Simulation summary

We ran r2SCAN on Au4Cu3 (I4/mmm) and found that its lattice constant a is 2.948 Å and its lattice constant c is 24.10 Å.
We ran r2SCAN on Si-site Ga (Ga_Si) (next to 3 Ge, 3 Mo, 2 Si and 1 Ta) in TaMo₃Ge₄Si₄ (Pm) (25% Ga) and found that its density of states within about 0.4 eV of the Fermi level is 0.369 states/eV per atom.
When a (0 0 1) slab of copper molybdate-III (17.4 Å film) is calculated with r2SCAN (remark: not the ground state), the surface energy is 0.42 J/m2.
When N substituting for O (next to 2 Te) in CaTeO4 (Pbcn) (1 in 32) is calculated with HSE06, the lattice constant a is 5.256 Å, the lattice constant b is 12.72 Å, the lattice constant c is 5.005 Å, the mean distance from the doped site to its 2 nearest neighbours is 2.049 Å and the change in volume per atom is 0.504 %.
We ran HSE06 on a (110) film of Sc2RuIr (about 9 Å thick) and found that its work function is 4.06 eV.
When Rb₂Au₆SnSi (R3m) is calculated with PBEsol, the volume is 24.8 Å³/atom.
When Ba-site K (K_Ba) in BaPdAuGe₂ (Cmme) (1 in 6) is calculated with HSE06, the density of states within about 0.4 eV of the Fermi level is 0.406 states/eV per atom.
When MnCo₂Sn (Fm3̄m) is calculated with PBEsol, the lattice constant a is 5.900 Å. As measured, MnCo2Sn (Fm-3m) has a = 5.989 Å (L2_1 (Heusler)).
When a neutral Pt-on-Cr antisite (Pt_Cr) in CrPt₂Pd (P4/mmm) (32-atom cell) is calculated with HSE06, the density of states within about 0.4 eV of the Fermi level is 0.735 states/eV per atom, the spin polarisation near the Fermi level is 32.21 %, the net spin moment of the cell is 19.87 μB and the largest spin moment on one atom is 3.585 μB.
When a neutral vacancy on the F sublattice (V_F) (site 2 of 2) in SnI₂O₆F₂ (P2₁) (44-atom cell) is calculated with RS-DDH, the calculated widest gap near the Fermi level is 2.216 eV, the calculated gap between filled and empty levels is 2.100 eV, the net spin moment of the cell is 1 μB and the largest spin moment on one atom is 0.147 μB. When undoped SnI2O6F2 (P21) is measured, the band gap is 4.08 eV.
We ran r2SCAN on a (0 1 0) slab of HfZr₂TiN₄ (C2/m) (6.3 Å film) and found that its mean distance to the nearest neighbour is 2.092 Å, its distance between the film's outermost nuclei is 4.653 Å and its shortest distance between two atoms is 1.976 Å.
We ran r2SCAN on a neutral vacancy on the Cu sublattice (V_Cu) (next to 2 Au and 10 Cu) in AuCu₃ (Pmmm) (32-atom cell, Au-rich) and found that its formation energy is 1.03 eV.
We ran r2SCAN+SOC on SrRh₂Sn₂ (Cmme) and found that its density of states within about 0.4 eV of the Fermi level is 0.553 states/eV per atom.
We ran r2SCAN+SOC on a neutral As-on-Sb antisite (As_Sb) (4-fold site) in Sr₂Cu₄AsSb₃ (P4̄m2) (30-atom cell) and found that its density of states within about 0.4 eV of the Fermi level is 0.309 states/eV per atom.
We ran r2SCAN on a (1 0 0) slab of zinc tantalate (ZnTa₂O₆) (Imm2) (8.4 Å film) and found that its electron affinity is 3.48 eV.
We ran HSE06 on Cd-site Ga (Ga_Cd) (site 2 of 2) in ordered Cd₀.₅Zn₀.₅O (P2) (1 in 6) (remark: doubtful: it includes the strain energy of another functional's geometry) and found that its substitution energy is -1.33 eV.